Computed values

Formula  Symmetry  Theory  Remark  Formation energy [eV per atom]  measured
tetragonal MoVB2  I41md  PBEsol  doubtful: it includes the strain energy of another functional's geometry  -0.8  -
tetragonal Cs3ZnBr5  I4/mcm  LDA  -  -1.9  -
zinc-blende GaSb  F-43m  PBEsol  -  -0.1  formation enthalpy -0.217 eV per atom
Ni5Au3  I4/mmm  PBEsol  doubtful: it includes the strain energy of another functional's geometry  0.2  -